{"compound": "L12-ordered PtFe3", "method": "DFT-PBE", "V/N [Å^3/atom]": 13.0, "measured": "volume 14.49 Å³/atom (diffraction)"}
{"compound": "Hf2Zr2N3", "space_group": "R3m", "system": "under -0.8% of biaxial strain in the (0001) plane (on the ordered crystal's own axes)", "method": "DFT-PBE", "unit-cell parameter a [Å]": 3.195, "unit-cell edge length c [Å]": 32.11}
{"compound": "anatase HfO2", "system": "(001) slab, 10.6 Å thick film", "method": "DFT-PBE", "surface energy γ [J/m²]": 1.22}
{"compound": "W3MoSi8", "space_group": "C2/m", "system": "neutral H interstitial, 36-atom cell, from the pure elements", "method": "r2SCAN+SOC", "remark": "doubtful: it includes the strain energy of another functional's geometry", "ΔEf [eV]": 1.57}
{"compound": "PtRu2GaAl2", "space_group": "#65", "method": "DFT-PBE", "calculated Eg [eV]": 0.00}
{"compound": "Li3Bi", "space_group": "#194", "method": "PBE+D3(BJ)", "calculated direct band gap [eV]": 1.111}
{"compound": "Fe4Pt2NiPdB4", "space_group": "Amm2", "method": "PET-OMat-S (machine-learned potential)", "B0 [GPa]": 199}
{"compound": "Ag3Sb", "space_group": "#25", "system": "Mg substitutional on Ag (site 3 of 3), with 16.7% magnesium", "method": "DFT (r2SCAN)", "unit-cell parameter a [Å]": 3.206, "b [Å]": 4.698, "unit-cell edge length c [Å]": 5.312, "average distance from the impurity site to the 12 nearest atoms [Å]": 3.032, "lattice volume change on a per-atom basis [%]": 1.427}
{"compound": "NiO", "space_group": "#166", "system": "F substitutional on O, site fraction 1/14", "method": "WC", "remark": "doubtful: it includes the strain energy of another functional's geometry", "energy of substitution [eV]": 0.46}
{"compound": "ZrTiAs2Br2", "space_group": "#10", "method": "PBE+D3(BJ)", "formation enthalpy [eV per atom]": -0.85}
{"compound": "VFe", "space_group": "Pm-3m", "system": "(110) surface, 4.0 Å film", "method": "DFT-PBEsol", "average nearest-neighbor distance [Å]": 2.303, "slab thickness between the outermost nuclei [Å]": 2.020, "shortest interatomic contact [Å]": 2.303}
{"compound": "Al5P4As", "space_group": "#160", "system": "(11-20) slab, 7.9 Å thick film", "method": "HSEsol", "calculated Eg [eV]": 1.99}
{"compound": "GeSn3O8", "space_group": "#115", "method": "MACE-MPA-0 (machine-learned potential)", "formation enthalpy [eV per atom]": -1.43}
{"compound": "Ta4CN", "space_group": "#164", "system": "Zr substitutional on Ta (next to 3 C), site fraction 1/16", "method": "optB88-vdW", "N(E) within ~0.4 eV of EF [states/eV per atom]": 0.336}
{"compound": "W4Se5Te3", "space_group": "Pm", "system": "neutral W-on-Se antisite (site 2 of 5), 24-atom cell", "method": "rVV10", "remark": "doubtful", "total spin moment per cell [μB]": 0.408, "maximum atom-resolved spin moment [μB]": 0.107}
{"compound": "WMoSi4", "space_group": "#67", "system": "(110) slab, 7.9 Å thick film", "method": "PW91", "remark": "doubtful: it includes the strain energy of another functional's geometry", "surface energy γ [J/m²]": 2.35}
{"compound": "MnPtSb", "space_group": "F-43m", "system": "(110) surface, 11.0 Å film", "method": "r2SCAN+rVV10", "calculated Eg [eV]": 0.00}
{"compound": "epsilon-Ag3Sn", "system": "(100) slab, 9.6 Å thick film", "method": "PET-MAD-S 1.6 (machine-learned potential)", "surface energy γ [J/m²]": 0.72}
{"compound": "Si2SnGe", "space_group": "#6", "method": "DFT-PBEsol", "remark": "doubtful: it includes the strain energy of another functional's geometry", "formation enthalpy [eV per atom]": 0.08}
{"compound": "TlTaS3", "space_group": "#62", "system": "(010) slab, 7.1 Å thick film", "method": "LAK", "E_vac − E_CBM [eV]": 3.85}
{"compound": "NbPS", "space_group": "#71", "system": "neutral antisite S on the P sublattice, relative to the pure elements, supercell of 30 atoms", "method": "DFT-PBEsol", "remark": "doubtful: it includes the strain energy of another functional's geometry", "ΔEf [eV]": 0.18}
{"compound": "ZrTiS4", "space_group": "#11", "method": "DFT-PBE", "calculated direct band gap [eV]": 0.492}
{"compound": "Ti9Se2", "space_group": "#55", "method": "SevenNet-0 (machine-learned potential)", "V/N [Å^3/atom]": 16.7}
{"compound": "BaSrPbHfO6", "space_group": "#216", "method": "DFT-PBEsol", "electron effective mass [mₑ]": 0.32}
{"compound": "InAl2P2As", "space_group": "#44", "method": "DFT-PBEsol", "remark": "doubtful", "total (electronic + ionic) dielectric constant": 12.1}
{"compound": "RuIrO4", "space_group": "#113", "system": "(100) slab, 8.9 Å thick film", "method": "DFT (LDA)", "surface energy γ [J/m²]": 2.58}
{"compound": "ZrGeO4", "space_group": "#65", "system": "(010) slab, 6.7 Å thick film", "method": "DFT-PBEsol", "E_vac − E_CBM [eV]": 5.71}
{"compound": "Ge7Si5", "space_group": "#146", "system": "P substitutional on Si (site 1 of 5), site fraction 1/10", "method": "revTPSS", "calculated occupied-unoccupied gap [eV]": 0.000}
{"compound": "K6CTe", "space_group": "#12", "method": "DFT-PBEsol", "calculated Eg [eV]": 0.00}
{"compound": "ZrSSe", "space_group": "#156", "system": "nanosheet, 3 ML", "method": "HSE06@PBE", "remark": "doubtful: the k-mesh, or the interpolation on it, may be too coarse", "E_vac − E_CBM [eV]": 4.78}
{"compound": "In2AlAsSb2", "space_group": "#156", "system": "neutral interstitial H, (0001) biaxial strain ε = +2% (indexed on the ordered crystal's axes), 24 atoms per cell, elemental reference states", "method": "WC", "remark": "doubtful: it includes the strain energy of another functional's geometry", "ΔEf [eV]": 1.01}
{"compound": "Ag3Cu3Sn2", "space_group": "Pm", "method": "DFT (r2SCAN)", "N(E) within ~0.4 eV of EF [states/eV per atom]": 0.251}